* NbTaW₄ [No. 2]: N12 near-Fermi-level density of states (DOS, window half-width ≈ 0.4 eV) 0.469 states/eV per atom
* HfMo₄Sc [No. 216], tantalum substituting for molybdenum (Ta_Mo), sublattice concentration 1/16: BLYP near-Fermi-level density of states (DOS, window half-width ≈ 0.4 eV) 0.891 states/eV per atom
* Ga₃Zn₃Zr₂ [No. 47], neutral gallium vacancy (V_Ga) (next to 2 Ga, 6 Zn and 4 Zr), 32-atom cell, chemical potentials of the pure elements: DFT-r2SCAN defect formation enthalpy ΔH_f 2.06 eV
* copper indium telluride (CuInTe₂) [No. 31]: DFT-PBEsol cell volume per atom 29.7 Å³/atom [measured: CuInTe2 (I-42d): volume = 29.33 Å³/atom (diffraction)]
* Al2CS [I-42d], (110) surface, 5.3 Å film: PET-OMat-S+D3(BJ) (machine-learned potential) surface energy σ 1.79 J m⁻²
* Mo₂V₇W₂ (001) surface [No. 12], 5.7 Å thick film: DFT-r2SCAN surface energy σ 3.15 J m⁻²
* MnCu2Zn6 [C2/m], (010) surface, 7.6 Å film: HSE12 (remark: not the ground state) calculated band-gap energy 0.00 eV
* Cd₅Sc₆Si [No. 65]: r2SCAN+D3(BJ) near-Fermi-level density of states (DOS, window half-width ≈ 0.4 eV) 0.732 states/eV per atom
* Cu3AsS4 [P-43m], Zn substituting for As, 1 in 8: DFT-r2SCAN lattice constant a 5.256 Å, ⟨d⟩ from the doped site to its 4 NNs 2.325 Å, ΔV_atom/V_atom -0.349 %
* BaLi₂MnO₈V₂ [No. 147], neutral lithium vacancy (Vac_Li), simulation box of 42 atoms: DFT-HSE06 calculated largest energy gap near the Fermi level 2.560 eV, calculated HOMO-LUMO gap 0.178 eV, total spin magnetic moment of the cell 14 μB, largest atomic spin magnetic moment 4.090 μB
* double perovskite GeLa₂MgO₆: DD-RSH-CAM calculated largest energy gap near the Fermi level 7.245 eV, calculated HOMO-LUMO gap 7.245 eV
* BrPoSb [No. 156], atomically thin sheet, 4L: r2SCAN+D3(BJ) nearest-neighbor distance averaged over all atoms 3.041 Å, vertical distance between the top and bottom atoms 23.30 Å, average interlayer spacing 6.580 Å
* C₂NbTa₂W [No. 156]: HISS near-Fermi-level density of states (DOS, window half-width ≈ 0.4 eV) 0.267 states/eV per atom
* Hf₄S₈Te₂Zr, neutral sulfur vacancy (V_S) (site 2 of 4) in a sheet, 30-atom cell, chemical potentials of the pure elements: DFT-r2SCAN defect formation enthalpy ΔH_f 3.98 eV
* Cl₂F₄Rb₂W [No. 12]: DFT-r2SCAN near-Fermi-level density of states (DOS, window half-width ≈ 0.4 eV) 0.639 states/eV per atom
* AgNiPt₄ (110) surface [No. 123], 7.8 Å thick film: DFT-HSE06 magnetic moment 0.35 μB/atom